With r²SCAN+rVV10, we obtain for As1 Cs1 Cu2 [Fd-3m] an average volume per atom of 34 Å3/atom.
With r²SCAN+rVV10, we obtain for Cs2 F6 K1 Mn1 [I4/mmm] an average volume per atom of 18 Å3/atom.
With DFT-PBE, we obtain for B4 Os5 Re2 [R3m] an average volume per atom of 12 Å3/atom.
Calculations on Cd1 Hg3 Se4 [I-42m] with r²SCAN+rVV10 yield an average volume per atom of 29 Å3/atom.
With DFT-r2SCAN, we obtain for AcTh2P2 [P4/nmm] an average volume per atom of 30 Å3/atom.
Calculations on Be4 Mo1 Nb1 [P6_3mc] with DFT-r2SCAN yield an average volume per atom of 11 Å3/atom.
Calculations on Fe1 I6 Nb1 [P1] with r²SCAN+U+rVV10 yield an average volume per atom of 36 Å3/atom.
Calculations on Ga1 In1 Mg1 Te4 [R3m] with r²SCAN+rVV10 yield an average volume per atom of 32 Å3/atom.
With r²SCAN+rVV10, we obtain for Cd4I7Cl [P3m1] an average volume per atom of 34 Å3/atom.
With r²SCAN+U, we obtain for Cr1 Na2 O3 [C2/c] an average volume per atom of 13 Å3/atom.
With DFT-r2SCAN, we obtain for B2 Ce3 Co2 N3 [I4/mmm] an average volume per atom of 13 Å3/atom.
With r²SCAN+U, we obtain for B2 Mg1 Mn2 O6 [P2_12_12] an average volume per atom of 10 Å3/atom.
With DFT-r2SCAN, we obtain for Sr3Fe2RhO9 [P4/mmm] an average volume per atom of 12 Å3/atom.
With r²SCAN+D4, we obtain for gold(I,III) chloride [C2/c] (no spin) an average volume per atom of 28 Å3/atom. In experiments on AuCl2 (P-1), the volume is 25.38 Å³/atom (diffraction).
With DFT-r2SCAN, we obtain for Fe7 Ni1 [Im-3m] an average volume per atom of 12 Å3/atom.
With r²SCAN+U, we obtain for Li2Fe3VO8 [Imm2] an average volume per atom of 10 Å3/atom.
Calculations on TlCu3S2 [P-3m1] with HSEsol yield an average volume per atom of 23 Å3/atom.
With DFT-r2SCAN, we obtain for alpha-cobalt metavanadate an average volume per atom of 11 Å3/atom. Measurements on CoV2O6 (C2) find a volume of 11.12 Å³/atom (diffraction).
With r²SCAN+U, we obtain for LiNi2F6 [C2] an average volume per atom of 11 Å3/atom.
With DFT-PBEsol, we obtain for Cr2 Se3 Te1 Zn1 [R-3m] an average volume per atom of 21 Å3/atom.
Calculations on wurtzite AlAs [P63mc] with r²SCAN+rVV10 yield an average volume per atom of 23 Å3/atom. When AlAs (F-43m) is measured, the volume is 22.67 Å³/atom (diffraction).
With DFT-r2SCAN, we obtain for B1 Ir3 Ta1 [Pm-3m] an average volume per atom of 14 Å3/atom.
With DFT-PBE, we obtain for K1 Sb1 Sn1 [P6_3mc] an average volume per atom of 38 Å3/atom. Measurements on K1 Sb1 Sn1 (P63mc) find a volume of 35.89 Å³/atom (diffraction).
Calculations on F6 Lu1 Sc1 [Fm-3m] with DFT-r2SCAN yield an average volume per atom of 18 Å3/atom.